Computed values

Calculations on ordered Ta0.5Nb0.5P (Imm2) with PET-MAD-S 1.6+D3(BJ) (machine-learned potential) (remark: without LO-TO splitting) yield a top optical phonon of 374 cm-1.

Calculations on In6GaAlAs8 (Pm) with PET-OMAD-S (machine-learned potential) (remark: without LO-TO splitting) yield a top optical phonon of 327 cm-1.

With DFT (PBE), we obtain for ordered Al0.5In0.5N (P4/mmm) (remark: without LO-TO splitting) a top optical phonon of 613 cm-1.

Calculations on In2Al4N3As3 (Cm) with MACE-MPA-0 (machine-learned potential) (remark: without LO-TO splitting) yield a top optical phonon of 624 cm-1.

With optB88-vdW, we obtain for rock-salt hafnium(III) nitride (remark: without LO-TO splitting) a top optical phonon of 494 cm-1.

Calculations on Ti8Al2C3N3 (P3m1) with PET-OMat-S (machine-learned potential) (remark: without LO-TO splitting) yield a top optical phonon of 642 cm-1.

Calculations on HfV3O8 (Immm) with MACE-MPA-0 (machine-learned potential) (remark: without LO-TO splitting) yield a top optical phonon of 747 cm-1.

Calculations on fluorite-type cobalt disilicide (-1.5% (111) biaxial strain) with PET-OMAD-S (machine-learned potential) (remark: without LO-TO splitting) yield a top optical phonon of 353 cm-1.

With DFT-LDA, we obtain for In2PAs (P-4m2) (-0.8% biaxial strain in the (110) plane) (remark: without LO-TO splitting) a top optical phonon of 311 cm-1.

Calculations on ordered Ge0.375Si0.625 (Cmm2) (uniaxial strain ε = -0.8% along [010]) with DFT (PBEsol) (remark: without LO-TO splitting) yield a top optical phonon of 483 cm-1.

Calculations on SnPbSe2 (P4/nmm) with PET-OMAD-S (machine-learned potential) (remark: without LO-TO splitting) yield a top optical phonon of 127 cm-1.

Calculations on γ-CuBr (F-43m) (+1.6% uniaxial strain along [110], other dimensions held) with GFN1-xTB (tight binding) (remark: without LO-TO splitting) yield a top optical phonon of 164 cm-1. In experiments on unstrained CuBr (F-43m), the highest zone-centre phonon is 135 cm⁻¹ (77 K, inelastic neutron scattering).

With SevenNet-0+D3(BJ) (machine-learned potential), we obtain for In4PSb3 (P-4m2) (remark: without LO-TO splitting) a top optical phonon of 269 cm-1.

With r2SCAN meta-GGA, we obtain for MgZnSeTe (Pmm2) (remark: without LO-TO splitting) a top optical phonon of 287 cm-1.

Calculations on matlockite-type SrFBr (P4/nmm) ([110] axis strained by -3%, remaining dimensions unchanged) with DFT (PBE) (remark: without LO-TO splitting) yield a top optical phonon of 287 cm-1.

With DFT (PBE), we obtain for L12 Fe3Ga (Pm-3m) (-0.8% uniaxial strain along [001]) (remark: without LO-TO splitting) a top optical phonon of 289 cm-1.

With PET-OMAD-S (machine-learned potential), we obtain for Ag3Al5 (P4/mmm) (remark: without LO-TO splitting) a top optical phonon of 275 cm-1.

Calculations on ZrTaSi2 (R-3m) with PET-MAD-S 1.6 (machine-learned potential) (remark: without LO-TO splitting) yield a top optical phonon of 375 cm-1.

With PET-OMAD-S (machine-learned potential), we obtain for In3Ga3P4As2 (Cm) (remark: without LO-TO splitting) a top optical phonon of 349 cm-1.

With RPBE, we obtain for a 2D form of germanium(II) selenide (at the lattice parameters of SnSe) (remark: without LO-TO splitting) a top optical phonon of 234 cm-1.

With PET-MAD-S 1.6 (machine-learned potential), we obtain for a 2D form of ordered InSe0.5S0.5 (remark: without LO-TO splitting) a top optical phonon of 281 cm-1.

With PET-OMat-S (machine-learned potential), we obtain for indium monophosphide (remark: without LO-TO splitting) a top optical phonon of 284 cm-1. Measurements on InP (F-43m) find a highest zone-centre phonon of 306.9 cm⁻¹ (zinc blende (B3), confocal micro-Raman).

With PET-MAD-S 1.6 (machine-learned potential), we obtain for PbSi5C6 (P3m1) (remark: without LO-TO splitting) a top optical phonon of 902 cm-1.

With PET-OMat-S (machine-learned potential), we obtain for ZrTi2CoSi4 (Pmm2) (remark: without LO-TO splitting) a top optical phonon of 393 cm-1.

Calculations on LiH (Fm-3m) with DFT (PBEsol) (remark: without LO-TO splitting) yield a top optical phonon of 622 cm-1. Experiment gives it a highest zone-centre phonon of 592.4 cm⁻¹.

With DFT (PBEsol), we obtain for a 2D form of moly disulfide (strained -1.6% along both in-plane axes) (remark: without LO-TO splitting) a top optical phonon of 479 cm-1.

Calculations on MgNi2O3 (P-3m1) (-1% (0001) biaxial strain) with DFT (PBEsol) (remark: without LO-TO splitting) yield a top optical phonon of 541 cm-1.

Calculations on zinc monoxide (uniaxial strain ε = +1.6% along [1-100]) with r2SCAN+D3(BJ)-ATM (remark: without LO-TO splitting) yield a top optical phonon of 546 cm-1. When ZnO (P63mc) is measured, the highest zone-centre phonon is 552 cm⁻¹ (the silent B1 mode, at 10 K, by inelastic neutron scattering, on a single crystal).

Calculations on CoFe (Cmmm) (uniaxial strain ε = -1% along [001]) with DFT (PBEsol) (remark: without LO-TO splitting) yield a top optical phonon of 320 cm-1.

Calculations on SnSb (P6/mmm) (at 3 GPa) with r2SCAN meta-GGA (remark: without LO-TO splitting) yield a top optical phonon of 147 cm-1.

Calculations on sphalerite-type cadmium(II) selenide (uniaxial strain ε = -1.5% along [001]) with DFT (PBE) (remark: without LO-TO splitting) yield a top optical phonon of 158 cm-1. As measured, unstrained CdSe (zincblende, F-43m) has a zone-centre TO phonon of 169 cm⁻¹ (300 K).

With r2SCAN meta-GGA, we obtain for ordered Ge0.25Si0.75 (Pmc2_1) (sheared by +6.75% between the [001] and [100] axes) (remark: without LO-TO splitting) a top optical phonon of 496 cm-1. Experiment gives Ge0.25Si0.75 (diamond-type random alloy, Fd-3m) a highest zone-centre phonon of 502 cm⁻¹ (film, 300 K, Raman scattering).